{"compound": "cubic perovskite PbSnO3", "space_group": "Pm-3m", "method": "DFT-PBEsol", "calculated minimum direct band gap [eV]": 1.577, "experimental value": "PbSnO3 (Fd-3m): band gap = 2.8 eV (powder, UV-vis diffuse reflectance)"}
{"compound": "Ti2TaNbRu4", "space_group": "P4/mmm", "system": "-2% uniaxial strain along [110]", "method": "DFT (r2SCAN)", "average lateral strain [%]": 0.679}
{"compound": "demicheleite-(Cl) (BiSCl)", "system": "+1.5% biaxial strain in the (001) plane", "method": "PBE+D3(BJ)", "lattice constant a [Å]": 7.896, "b [Å]": 4.047, "c lattice constant [Å]": 9.569, "density ρ [g/cm^3]": 6.006, "mean nearest-neighbour distance [Å]": 2.723, "d_min(S–first shell) [Å]": 2.628, "experimental value": "BiSCl (Pnma): a = 7.751, b = 3.995, c = 9.992 Å (diffraction, on the paper's own axes); unstrained BiSCl (Pnma): density = 6.04 g/cm³ (298 K, X-ray)"}
{"compound": "stannite Cu2CdSnS4", "system": "-1.2% biaxial strain in the (001) plane", "method": "SevenNet-l3i5 (machine-learned potential)", "elastic strain energy [meV per atom]": 1.236, "mean in-plane stress (negative in compression) [GPa]": -0.763}